DFT results

HSE03 predicts that RhPt2Zn (I-4m2) has a volume per atom of 14.4 A^3/atom.

evGW@r2SCAN predicts that zinc-blende AlAs (F-43m) has a calculated direct band gap of 3.437 eV. In the lab, it shows a smallest direct gap of 3.03 eV (zinc blende, 300 K).

HSE06 gives Ga₃AlFe₄Ge₄ (I4mm) an E_form of 0.22 eV/atom.

PBEsol gives SnInPd (P4₂/mmc) a (ρλ)_c of 13.39 10⁻¹⁶ Ω m².

r2SCAN+D3(BJ) predicts that Sn₂GeSSe₅ (P3m1) ([112̄0]–[11̄00] shear strain: +1.8%) has a ΔE vs. the undeformed cell of 0.942 meV atom⁻¹ and a stress in shear of 0.682 GPa.

HSE03 predicts that AgTi (Pmma) has a net magnetization of 0.75 μ_B/atom.

MACE-MPA-0 (machine-learned potential) gives Al₂VTi₅C₄ (P3̄m1) an E_form of -0.76 eV/atom.

PBEsol gives trigonal BaSi2 (P-3m1) (+1.2% uniaxial strain along [0001]) a density of states within about 0.2 eV of the Fermi energy of 0.365 states/eV per atom, an average Fermi velocity of 5.973 10⁵ m/s, a ΔE vs. the undeformed cell of 0.799 meV atom⁻¹ and a stress along the uniaxial loading direction (positive for tension) of 0.718 GPa.

PBEsol gives WNb₅ (C2/m) a volume per atom of 17.1 A^3/atom.

MS2 gives In₃AuCo (P3m1) (at a pressure of 3 GPa) a density of states within about 0.2 eV of the Fermi energy of 0.319 states/eV per atom.

optB86b-vdW predicts that CuPdAg4 (C2/m) has a density of states within about 0.2 eV of the Fermi energy of 0.306 states/eV per atom.

HSE03 predicts that Mg₂SrP₂ (I4/mmm) has a calculated direct band gap of 1.795 eV.

TASK gives Ga₂Li₂SeSTe₂ (P1) (remark: doubtful) a CBM effective mass of 0.69 m0.

r2SCAN predicts that AuPd (Pmmn) (on the lattice of AuCu) has a density of states within about 0.2 eV of the Fermi energy of 0.690 states/eV per atom, an average Fermi velocity of 4.345 10⁵ m/s, an isotropically averaged Drude plasma energy of 6.614 eV and an orientation-averaged ρλ product of 8.757 10⁻¹⁶ Ω m².

PBEsol gives Be₃MgSe₄ (P6₃mc) a birefringence (n_e − n_o) of 0.022.

PET-OMAD-S (machine-learned potential) gives W₂TaB₆ (R3̄m) (remark: without LO-TO splitting) a top zone-centre optical mode of 883 cm⁻¹.

r2SCAN gives ScLi₂O₂F (P3̄m1) a D_calc of 3.166 g/cm³, a mean nearest-neighbour (NN) spacing of 2.091 Å, a lattice parameter along the a axis of 3.061 Å, a unit cell dimension c of 7.100 Å and a mean distance between the scandium site and the 6 closest atoms of 2.104 Å.

HSE06 gives TaNbPd (P4/nmm) a volume per atom of 16.8 A^3/atom.

r2SCAN predicts that Al₃NiIr₂Ti₃ (P6̄2m) (under biaxial strain of +1.5% in the (0001) plane) has a lattice parameter along the a axis of 7.218 Å, a unit cell dimension c of 2.982 Å, a D_calc of 8.239 g/cm³, a mean nearest-neighbour (NN) spacing of 2.566 Å, a distance from aluminum to the closest atom in its first coordination shell of 2.424 Å and a longest Al bond length in the first coordination shell of 2.424 Å.

WC gives vanadium aluminum carbide (R3m) (remark: doubtful: it includes the strain energy of another functional's geometry) an E_form of -0.58 eV/atom. When V2AlC (P63/mmc) is measured, the formation enthalpy is -188.3 kJ/mol (298 K, from measured equilibrium temperature).

r2SCAN predicts that GaCaSr₂N₃ (P4/mmm) has a volume per atom of 18.4 A^3/atom.

optB88-vdW predicts that Bi₂Si₂O₇ (C2/m) has a harmonic average of the effective mass of holes over crystal directions of 0.891 m0.

HSE06 predicts that α-tantalum hemicarbide (P3̄m1) (under biaxial strain of -0.8% in the (112̄0) plane) has a volume per atom of 13.6 A^3/atom. Experimentally, unstrained Ta2C (P-3m1) has a volume of 13.77 Å³/atom (293 K, diffraction).

r2SCAN+D3(BJ) predicts that Zn₅S₂Se₂Te (R3m) has a calculated bandgap energy of 0.84 eV.

HSE06 predicts that Zr4PdAg (P4/mmm) has a density of states within about 0.4 eV of the Fermi energy of 0.450 states/eV per atom.

LDA predicts that Sr2Mg2HfScAu4 (C222) has a density of states within about 0.2 eV of the Fermi energy of 0.968 states/eV per atom.

r2SCAN predicts that Nb₃VC₂N₂ (P4/mmm) has a density of states within about 0.2 eV of the Fermi energy of 0.510 states/eV per atom.

r2SCAN predicts that VIr3 (Pm-3m) has an E_form of -0.53 eV/atom.

PBEsol gives CdAgCuGeS₃Se (P1) a bulk elastic modulus of 69 GPa.

r2SCAN predicts that Ca₄AsPF₂ (Pmm2) has a mean separation ⟨d⟩ between arsenic and its 7 closest neighbors of 2.984 Å.

N12 gives YZr2Ni2 (I4/mmm) a density of states within about 0.2 eV of the Fermi energy of 0.897 states/eV per atom.

r2SCAN predicts that Sr₂CN₂BrI (Cm) has a volume per atom of 25.8 A^3/atom.